Formula  Symmetry  System  Method  Remark  top zone-centre optical mode [cm⁻¹]  measured
Ta3MoV2C6  P4mm  -  PET-OMat-S (machine-learned potential)  without LO-TO splitting  706  -
Y2AsN  P4/mmm  -  PET-OMat-S (machine-learned potential)  without LO-TO splitting  278  -
ordered In0.75Ga0.25P0.5As0.5  Amm2  -  PET-MAD-S 1.6 (machine-learned potential)  without LO-TO splitting  320  -
Ir4PdAuZn6  I4/mmm  uniaxial [001] strain of +2%  PET-MAD-S 1.6 (machine-learned potential)  without LO-TO splitting  230  -
ordered Mg0.2Zn0.8S0.2Se0.8  I-4m2  -  DFT (r2SCAN)  without LO-TO splitting  347  -
ordered CdS0.2Te0.8  R3m  uniaxial [1-100] strain of -0.8%  hybrid DFT (HSE06)  without LO-TO splitting  268  -
SrScS2Cl  C2/m  -  PET-MAD-S 1.6 (machine-learned potential)  without LO-TO splitting  341  -
Li2CdI4  I-42m  -  LDA+SOC  without LO-TO splitting  325  -
K2Na2GeO4  C2/m  on the lattice of K2Na2SnO4  DFT (r2SCAN)  without LO-TO splitting  514  -
Zn2Hg4Se5Te  P3m1  +1% biaxial strain in the (10-10) plane  DFT (r2SCAN)  without LO-TO splitting  213  -
GaBr2I  P63/mmc  -1% isotropic strain within the (11-20) plane  DFT-PBEsol  without LO-TO splitting  202  -
BeCdSn2SbAs3  Cm  -  DFT-PBEsol  without LO-TO splitting  492  -
Ag4O3  I41/amd  -  MACE-MPA-0 (machine-learned potential)  without LO-TO splitting  483  -
BaCu2GeS3Se  P1  +1% isotropic strain within the (100) plane  DFT (r2SCAN)  without LO-TO splitting  381  -
TiOs2Sn  Fm-3m  -  HISS  without LO-TO splitting  255  -
ordered In0.8Al0.2P0.2As0.8  R3m  uniaxial [11-20] strain of -1%  hybrid DFT (HSE06)  without LO-TO splitting  366  -
ordered SnS0.25Se0.75  Pmmm  -  DFT (r2SCAN)  without LO-TO splitting  172  -
Cr2Mn3Al  P4/mmm  +3% biaxial strain in the (001) plane  HSEsol  without LO-TO splitting  439  -
MgCu2Zn2O5  R3m  -  DFT-PBEsol  without LO-TO splitting  572  -
ordered Ru2ZnSn0.5Ge0.5  P4/mmm  -  SevenNet-l3i5 (machine-learned potential)  without LO-TO splitting  211  -
scheelite-type LuVO4  -  20 GPa  HSE12s  without LO-TO splitting  956  LuVO4 (I41/a) at ambient pressure: highest zone-centre phonon 830 cm⁻¹ (Raman)
AgSeF6  Fm-3m  -  PET-MAD-S 1.6 (machine-learned potential)  without LO-TO splitting  444  -
LiTiRhPb  F-43m  -  AM05  without LO-TO splitting  393  -
Rb2MgCdF6  Fm-3m  -  SevenNet-l3i5 (machine-learned potential)  without LO-TO splitting  471  -
NiAg3In2  P-3m1  -  hybrid DFT (HSE06)  without LO-TO splitting  158  -
Ba2PdCu  R3m  -  hybrid DFT (HSE06)  without LO-TO splitting  145  -
AsCu3  Pm-3m  3 GPa  DFT (r2SCAN)  without LO-TO splitting  209  -
LuIrSi3  I4mm  -  SevenNet-0 (machine-learned potential)  without LO-TO splitting  403  -
NiAg4Al5  P4/mmm  -  DFT-PBEsol  without LO-TO splitting  326  -
SiBiTe3  P-31m  -  PET-OMAD-S+D3(BJ) (machine-learned potential)  without LO-TO splitting  482  -
ScCuSe2  C2/m  -  DFT (r2SCAN)  without LO-TO splitting  269  -
ordered Cd0.6Mg0.4Se0.2Te0.8  I-4m2  -  DFT (r2SCAN)  without LO-TO splitting  273  -